Calculated properties

PbWO4 (lead tungsten oxide) (I41/amd), compare: structure
functional: DFT (PBEsol)
volume V from the PBE functional revised for solids (PBEsol): 17.15 A^3/atom
E_form at the PBEsol level: -1.896 eV atom⁻¹
experimental value: PbWO4 (I41/a): volume 14.91 Å³/atom (diffraction); PbWO4 (tetragonal, I41/a): formation enthalpy -1121.3 kJ/mol (298 K)

CaTa2O6 (calcium metatantalate) (Pmc21), compare: structure
functional: DFT (PBEsol)
volume V from the PBE functional revised for solids (PBEsol): 12.84 A^3/atom
E_form at the PBEsol level: -3.061 eV atom⁻¹
experimental value: CaTa2O6 (Pnma): volume 12.41 Å³/atom (diffraction)

Mn11SiO24 (P2), compare: mixture
functional: DFT (PBEsol)
volume V from the PBE functional revised for solids (PBEsol): 8.79 A^3/atom
E_form at the PBEsol level: -1.802 eV atom⁻¹
largest magnetic moment on any atom in GGA-PBEsol: 2.23 Bohr magnetons

K2BaSiO4 (I4/mcm), compare: mixture
functional: DFT (PBEsol)
volume V from the PBE functional revised for solids (PBEsol): 16.37 A^3/atom
E_form at the PBEsol level: -2.463 eV atom⁻¹

β-lithium boronitride, compare: elements
functional: DFT (PBEsol)
volume V from the PBE functional revised for solids (PBEsol): 9.19 A^3/atom
E_form at the PBEsol level: -0.869 eV atom⁻¹
experimental value: Li3BN2 (P42/mnm): volume 9.45 Å³/atom (diffraction), formation enthalpy -534 kJ/mol (give or take 0.029)

ScOs2 (Fd-3m), compare: structure
functional: DFT (PBEsol)
volume V from the PBE functional revised for solids (PBEsol): 16.32 A^3/atom
E_form at the PBEsol level: -0.282 eV atom⁻¹

WNiP (P-62m), compare: mixture
functional: DFT (PBEsol)
volume V from the PBE functional revised for solids (PBEsol): 12.06 A^3/atom
E_form at the PBEsol level: -0.458 eV atom⁻¹

Na2CrO4 (sodium chromate(VI)) (Fd-3m), compare: structure
functional: DFT (PBEsol)
volume V from the PBE functional revised for solids (PBEsol): 12.40 A^3/atom
E_form at the PBEsol level: -1.932 eV atom⁻¹
experimental value: Na2CrO4 (Cmcm): volume 13.84 Å³/atom (diffraction), formation enthalpy -1342.2 kJ/mol (298 K)

La2Be2TiO7 (P-421m), compare: mixture
functional: DFT (PBEsol)
volume V from the PBE functional revised for solids (PBEsol): 12.21 A^3/atom
E_form at the PBEsol level: -3.212 eV atom⁻¹

Sc2NbC2 (P-3m1), compare: elements
functional: DFT (PBEsol)
volume V from the PBE functional revised for solids (PBEsol): 14.18 A^3/atom
E_form at the PBEsol level: -0.669 eV atom⁻¹

anticotunnite sodium monosulfide, compare: structure
functional: DFT (PBEsol)
volume V from the PBE functional revised for solids (PBEsol): 21.02 A^3/atom
E_form at the PBEsol level: -1.043 eV atom⁻¹
experimental value: Na2S (Fm-3m): volume 23.39 Å³/atom (diffraction), formation enthalpy -89.8 kcal/mol, or -1.3 eV/atom (291 K)